Computed values

Within r2SCAN+rVV10, 2H-LiNbS₂ in P6₃/mmc is found to have an incompressibility of 90 GPa. Ag2GeO3 in P212121 was studied in r2SCAN, where its incompressibility equals 89 GPa. La3CSb in Pm-3m was studied in r2SCAN+rVV10, where its incompressibility equals 70 GPa. TaV₁₃S₂₆ in P3̄ was studied in r2SCAN, where its incompressibility equals 48 GPa. Within r2SCAN+rVV10, Th₂SiC in R3̄m is found to have an incompressibility of 117 GPa. Re2B3 in P63/mmc was studied in PBEsol, where its incompressibility equals 361 GPa. Within r2SCAN, NaY₃C₂ in P6₃/mmc is found to have an incompressibility of 39 GPa. magnesium selenide in I4/m was studied in r2SCAN+rVV10, where its incompressibility equals 59 GPa. In the lab, MgSe (Fm-3m) shows a bulk modulus of 62.8 GPa (powder, energy-dispersive X-ray diffraction under pressure). ZrSi2-type hafnium disilicide was studied in PBEsol, where its incompressibility equals 140 GPa. Within PBEsol, Hf2Zr4C4O3 in P21/m is found to have an incompressibility of 220 GPa. Within r2SCAN+U, MnSnSi₂O₆ in C2/c is found to have an incompressibility of 105 GPa. Ba5Hf4NbN10 in P4/n was studied in r2SCAN, where its incompressibility equals 112 GPa. Within r2SCAN, Mn₅GeB₂ in I4/mcm is found to have an incompressibility of 126 GPa. Within r2SCAN, Mg5Re2N8 in Pm is found to have an incompressibility of 98 GPa. Within r2SCAN, TiMo₅HTe₈ in P3₁ is found to have an incompressibility of 37 GPa. KPd₂InGe in P4/nmm was studied in r2SCAN+rVV10, where its incompressibility equals 45 GPa. Ni7PtGa16S32 in C2/m was studied in r2SCAN+rVV10, where its incompressibility equals 45 GPa. Within r2SCAN, La3AgSnS7 in P63 is found to have an incompressibility of 61 GPa. Ba2FeTaO6 in P4/mmm was studied in r2SCAN+U, where its incompressibility equals 162 GPa. Ca₄Ni₃Sc(P₂O₇)₄ in P1 was studied in r2SCAN+U, where its incompressibility equals 86 GPa. Within r2SCAN+rVV10, NbSeS in Pnma is found to have an incompressibility of 46 GPa. Within r2SCAN, Bi₂₄V₂O₄₁ in C2 is found to have an incompressibility of 55 GPa. Ba2Sr2Ca2H7Cl4F in Pccm was studied in r2SCAN, where its incompressibility equals 42 GPa. Within r2SCAN, TcIr₃ in Pm3̄m is found to have an incompressibility of 372 GPa. Within r2SCAN, NaLu2Se3 in P63/mmc is found to have an incompressibility of 54 GPa. Within r2SCAN, Co₂Ni₂Ge in R3̄m is found to have an incompressibility of 194 GPa. WIr₃ in Pmmn was studied in r2SCAN, where its incompressibility equals 377 GPa. Ti₉Ge₂N₈ in P6₃/mmc was studied in r2SCAN, where its incompressibility equals 241 GPa. Ba₂AsSe in I4₁/amd was studied in r2SCAN, where its incompressibility equals 34 GPa. ZrSiAs in P4/nmm was studied in r2SCAN, where its incompressibility equals 126 GPa. Li₁₈CaMg₂Hf₆Zr₆N₂₄ in C2/m was studied in r2SCAN, where its incompressibility equals 144 GPa. Cm3O in P6322 was studied in r2SCAN, where its incompressibility equals 62 GPa.